[r²SCAN] Nb2AlC MAX phase [P63/mmc]: G-modulus = 120 GPa, Young's modulus = 296 GPa [observed: shear modulus 117 GPa, Young's modulus 286 GPa (polycrystal, ultrasonic speeds of sound)]
[r²SCAN+rVV10] CsEuCl3 [Pm-3m]: total magnetic moment per atom = 1.40 μB/atom